First-principles data

Na₆Zn₃Si₃Se₈S₄ (space group I-42m, #121); r2SCAN+rVV10; calculated band gap Eg 2.73 eV
Mg₁₆Zn₁₆OTe₃₁ (space group Cmm2, #35); HSEsol; calculated band gap Eg 1.85 eV
MnAl₂O₅ (space group C2/c, #15); DFT-HSE06; calculated band gap Eg 3.10 eV
Si₁₁C₁₃ (space group Cm, #8); DFT-HSE06; calculated band gap Eg 1.46 eV
Cs₂SnSeS₂ (space group C2/m, #12); r2SCAN+rVV10; calculated band gap Eg 2.55 eV
BaLa₂ZnO₅ (space group I4/mcm, #140); DFT-HSE06; calculated band gap Eg 4.66 eV; vs observed: optical gap 4.7 eV (roughly, from a Tauc plot for an indirect gap, at an unstated temperature, by diffuse reflectance, on a powder)
Lu₃TaV₇SiO₂₄ (space group P1, #1); DFT-HSE06; calculated band gap Eg 2.57 eV
Ta₄Pt₅Sn₅ (space group I-4, #82); DFT-r2SCAN; calculated band gap Eg 1.17 eV